Calculated properties

Task: estimate the HSE06+D3 result for HgGaCl4 (P-1) (at 4 GPa).
Answer: largest Ga–ligand distance in the first coordination shell 2.222 Å and relative volume variation -20.56 %

Task: estimate the HISS result for blue gold (AuIn₂) (-0.75% strain applied along the [111] axis).
Answer: density of states N(E) averaged over approximately E_F ± 0.2 eV 0.293 states/eV per atom and average band velocity magnitude at E_F 14.16 10⁵ m/s

Task: estimate the rMS-RPBEl result for HfZrZn12In2 (I4/mmm).
Answer: volume 17 Å^3/atom

Q: What does HSE give for La₂Ni₄Sb₂CN (C2/m)?
A: The volume is 16 Å^3/atom.

Task: estimate the WC result for Nb2PtNi3 (Pmm2).
Answer: computed electronic band gap 0.0 eV

Task: estimate the r²SCAN result for orthorhombic NiGe (Pnma).
Answer: a 5.293 Å, cell length b 3.458 Å, lattice constant c 5.808 Å, D_calc 8.207 g/cc, mean NN distance 2.324 Å and minimum first-shell distance around Ge 2.324 Å
Measurements on it find a = 5.4, b = 3.45, c = 5.85 Å (powder, X-ray diffraction, on the paper's own axes).

Task: estimate the r2SCAN+D3(BJ)-ATM result for C₆H₇N₃OS (P2₁/c) (at p = 1 GPa).
Answer: computed electronic band gap 2.5 eV

Q: What does r²SCAN give for BaCa₂CdSi₂O₈ (P3̄m1)?
A: The computed electronic band gap is 4.7 eV.

Q: What does HSE give for delta-HfN?
A: The volume is 12 Å^3/atom.
In the lab, it shows a volume of 11.53 Å³/atom (diffraction).

Task: estimate the PET-OMat-S (machine-learned potential) result for YAg₄In (Cmmm).
Answer: lowest q = 0 optical phonon frequency ν_opt (minus sign if imaginary) -58.92 1/cm

Q: What does PET-OMat-S (machine-learned potential) give for Co₂Pt₅Pd₃Si₅ (R3m)?
A: The volume is 16 Å^3/atom.

Task: estimate the HSE06+D3 result for C₂F₆Zn (P2₁/c) (at p = 2 GPa).
Answer: a 4.626 Å, cell length b 6.889 Å, lattice constant c 8.391 Å, D_calc 3.097 g/cc, mean NN distance 1.429 Å and mean first-shell distance at the F site 1.362 Å

Task: estimate the HSEsol result for BaSn6 (Cmcm).
Answer: computed electronic band gap 0.0 eV

Task: estimate the BEEF-vdW result for Pt₃HgIn₂ (P4/mmm) (+4.5% biaxial strain parallel to (001)) (remark: doubtful: it relaxed to a cell whose proportions differ from the given one's by over 8%).
Answer: volume 19 Å^3/atom

Q: What does PET-OMat-S (machine-learned potential) give for Sr₂ZrPdO₆ (P4/mmm) (P4/mmm configuration, 33% heteroatomic pairs)?
A: The total-energy difference E − E(ordered Fm3̄m) is 61.26 meV atom⁻¹.

Task: estimate the SCAN result for Pt₆GeSi₂ (Cmcm) (remark: doubtful: it includes the strain energy of another functional's geometry).
Answer: total-energy difference E − E(ordered Fmmm) -5.461 meV atom⁻¹

Q: What does HSE give for HfIrNi (Cmcm)?
A: The density of states N(E) averaged over approximately E_F ± 0.2 eV is 0.501 states/eV per atom.

Task: estimate the vdW-DF2 result for Mn₂Co₅Pt (P4mm).
Answer: density of states N(E) averaged over approximately E_F ± 0.2 eV 1.141 states/eV per atom, spin polarization P close to the Fermi level -53.95 % and maximum spin magnetic moment on a single atom 3.433 μB

Task: estimate the r2SCAN+SOC result for full-Heusler TiRu₂Al.
Answer: density of states N(E) averaged over approximately E_F ± 0.2 eV 0.870 states/eV per atom

Q: What does GGA-PBEsol give for Rh₃Ir (P6₃/mmc) (remark: doubtful)?
A: The ΔE_f is 0.0 eV per atom.

Q: What does optB88-vdW give for MgCd₂Hg₂S₅ (R3m)?
A: The orientationally averaged effective hole mass (harmonic average) is 0.227 m0.

Q: What does r²SCAN give for NiFe₂TiO₆ (R3) (remark: doubtful)?
A: The lowest q = 0 optical phonon frequency ν_opt (minus sign if imaginary) is 168.5 1/cm.

Task: estimate the HSE result for NpBr₃ (P6₃/m).
Answer: volume 30 Å^3/atom
In experiments on it, the volume is 29.73 Å³/atom (diffraction).

Q: What does HISS give for V₄O₉ (Pnma) (uniaxial ε_[010] = +1.5%, ε_⊥ = 0)?
A: The magnetization M is 0.2 Bohr magnetons per atom.